formula, symmetry, case, theory, remark, result, expt.
triclinic C11H24Cl6Al2Te2, P-1, -, mBEEF, -, calculated band gap 4.67 eV, -
monoclinic Cu4Cd2Ge2SeSTe6, Cm, -, r²SCAN, -, volume 26.7 Å³ per atom, -
trigonal CoSb2O6 (cobalt(II) antimonate), P-31m, -, r²SCAN, -, elastic constant C44 53.11 GPa; largest spin moment on one atom 2.738 μB; Poisson's ratio (Hill average) 0.309; longitudinal speed of sound in a polycrystal 6.055 km/s; transverse speed of sound in a polycrystal 3.184 km/s; elastic Debye temperature 469.1 K, "CoSb2O6 (P42/mnm): ordered moment = 3.3 μB (for Co, give or take 0.2, extrapolated to 0 K, by neutron diffraction)"
trigonal Cr4Co2CAs, P-3m1, -, GGA-PBEsol, -, density of states within about 0.2 eV of the Fermi level 1.079 states/eV per atom; shear modulus (Hill average) 81.96 GPa; Young's modulus (Hill average) 219.9 GPa; elastic constant C11 310.2 GPa; elastic constant C12 185.1 GPa; elastic constant C13 171.9 GPa, -
orthorhombic BiMoN3, Ama2, -, HSE, -, calculated smallest direct gap 1.977 eV, -
tetragonal Pd2CuSn, P4/mmm, -, PET-OMat-S (machine-learned potential), -, bulk modulus 134 GPa, -
AlMoN2, P-3m1, -, GGA-PBEsol, -, volume 9.1 Å³ per atom, -
tetragonal Ag3BiSe4, I-42m, (001) in-plane biaxial strain of -2.4%, r²SCAN, -, calculated band gap 0.00 eV, -
anhydrous phase B (Mg14Si5O24), -, (001) in-plane biaxial strain of -1%, HSE, -, "calculated smallest direct gap 6.925 eV; energy relative to the unstrained cell 2.155 meV/atom; mean in-plane stress, positive in tension -3.597 GPa", -
monoclinic Sc4SSe5, C2/m, -, PET-OMAD-S (machine-learned potential), without LO-TO splitting, highest zone-center phonon frequency 308 cm⁻¹, -
rhombohedral elemental sulfur, R-3, P = 1 GPa, GW (G0W0 from r2SCAN), -, calculated band gap 3.71 eV, "S (orthorhombic, Fddd) at ambient pressure: band gap = 2.6 eV"
rhombohedral HfTi2Cr2N5, R3m, (10-10) in-plane biaxial strain of -1.2%, r²SCAN, -, net magnetic moment 0.45 μB per atom, -
orthorhombic ZnTiO3 (zinc metatitanate), Pnma, -, GW (G0W0 from HSE06), -, median energy of the optical transitions 7.677 eV, -
TaCoIr, P63/mmc, -, HSE, -, elastic Debye temperature 407.7 K, -
rhombohedral BaSrSbI, R3m, -, SevenNet-0 (machine-learned potential), -, lowest optical phonon at the zone centre (negative if imaginary) 52.32 cm⁻¹, -
rhombohedral C3H12GaN, R3m, -, rVV10, -, density 1.404 g/cm³; mean distance to the nearest neighbour 1.234 Å, -
trigonal Ba2SrAl2SnSe9, P-3m1, -, MACE-MPA-0 (machine-learned potential), without LO-TO splitting, highest zone-center phonon frequency 262 cm⁻¹, -
cubic MnRhCoAl, P-43m, -, r²SCAN, -, volume 12.8 Å³ per atom, -
orthorhombic Ti3NbMn4, Pmmm, shear strain of +6.75% between the [010] and [100] directions, GGA-PBEsol, -, density of states within about 0.2 eV of the Fermi level 0.926 states/eV per atom; energy relative to the unstrained cell 10.70 meV/atom; shear stress 4.059 GPa, -
tetragonal PuSb (plutonium antimonide), P4/mmm, -, GGA-PBEsol, -, formation energy -0.75 eV per atom, PuSb (Fm-3m): formation enthalpy = -150 kJ/mol (298 K)
tetragonal La2Hf2O5Se2, I4/mmm, (001) in-plane biaxial strain of -0.75%, GGA-PBEsol, -, mean electron effective mass 0.54 electron masses, -
orthorhombic Bi2O2S (bismuth oxysulphide), Pnnm, (100) in-plane biaxial strain of +0.5%, HSE, -, longest distance from O to its first shell of neighbours 2.427 Å, -
Ge2SiN4, I-42d, -, PET-OMAD-S (machine-learned potential), -, volume 10.7 Å³ per atom, -
monoclinic FeGaSi, C2/m, -, BEEF-vdW, doubtful: it includes the strain energy of another functional's geometry, formation energy -0.11 eV per atom, -